DFT results

PBE run on MnHg (space group Pnma) finished: formation energy per atom = 0.4 eV atom⁻¹ [experiment: MnHg (Pm-3m): formation enthalpy = -1 kcal/mol]
r2SCAN+U run on Cs3NiO2(O2)2 (space group #15) finished: formation energy per atom = -1.1 eV atom⁻¹
r2SCAN+U run on BiNi2BP2O10 (space group #11) finished: formation energy per atom = -2.1 eV atom⁻¹
PBE+U run on Rb2NaMnCl6 (space group #14) finished: formation energy per atom = -1.8 eV atom⁻¹
r²SCAN run on RbInH2 (space group #62) finished: formation energy per atom = -0.2 eV atom⁻¹
r²SCAN run on MnFePd2 (space group #123) finished: formation energy per atom = -0.3 eV atom⁻¹
vdW-DF-cx run on KCaBiI6 (space group #149) finished: formation energy per atom = -1.0 eV atom⁻¹
PBE run on dicobalt carbide (space group #58) finished: formation energy per atom = 0.1 eV atom⁻¹ [experiment: formation enthalpy = 16.7 kJ/mol (298 K)]
PBE run on Zn2(NH3)H(BH4)2(NH2) (space group P1) finished: formation energy per atom = -0.2 eV atom⁻¹
r²SCAN run on Sc6Be16Ge7 (space group #174) finished: formation energy per atom = -0.4 eV atom⁻¹
PBE run on Cs3CoI5 (space group #140) finished: formation energy per atom = -1.1 eV atom⁻¹
r2SCAN+U run on Ag2Fe3O2F7 (space group #46) finished: formation energy per atom = -2.0 eV atom⁻¹
r²SCAN run on K2CdSn (space group P63/mmc) finished: formation energy per atom = -0.3 eV atom⁻¹
r²SCAN run on Ca2InTaO6 (space group P21/c) finished: formation energy per atom = -3.0 eV atom⁻¹
PBE run on SmRh5 (space group #191) finished: formation energy per atom = -0.3 eV atom⁻¹
r²SCAN run on Tc2MnB3 (space group #62) finished: formation energy per atom = -0.4 eV atom⁻¹
r²SCAN run on KZnSb5O12 (space group #166) finished: formation energy per atom = -1.3 eV atom⁻¹
rev-vdW-DF2 run on Cs2GaSbBr6 (space group R-3) finished: formation energy per atom = -1.2 eV atom⁻¹
r²SCAN run on LaHo3S6 (space group #11) finished: formation energy per atom = -2.5 eV atom⁻¹
HSEsol run on NaMgSb (space group P4/nmm) finished: formation energy per atom = -0.6 eV atom⁻¹
r²SCAN run on Nb4Al (space group #139) finished: formation energy per atom = -0.2 eV atom⁻¹
r2SCAN+U+rVV10 run on FePdCl6 (space group #5) finished: formation energy per atom = -0.7 eV atom⁻¹
r²SCAN run on Na2AgHg (space group #216) finished: formation energy per atom = -0.1 eV atom⁻¹
r²SCAN run on Sr2(BH4)3Br (space group #63) finished: formation energy per atom = -0.6 eV atom⁻¹
r2SCAN+rVV10 run on Ba2HfS4 (space group #139) finished: formation energy per atom = -2.3 eV atom⁻¹
r²SCAN run on D019 trititanium aluminide finished: formation energy per atom = -0.3 eV atom⁻¹ [experiment: formation enthalpy = -100 kJ/mol]
r2SCAN+U run on FeAu3F6 (space group #162) finished: formation energy per atom = -1.4 eV atom⁻¹
r²SCAN run on CsCrS2 (space group #2) finished: formation energy per atom = -1.1 eV atom⁻¹
r²SCAN run on TiTc2O6 (space group #14) finished: formation energy per atom = -2.2 eV atom⁻¹
HSEsol run on NaLiGa2Te4 (space group #82) finished: formation energy per atom = -0.7 eV atom⁻¹
r²SCAN run on LiSr2Nb3O10 (space group I-4m2) finished: formation energy per atom = -3.0 eV atom⁻¹
r²SCAN run on Zn2GeS4 (space group #82) finished: formation energy per atom = -0.7 eV atom⁻¹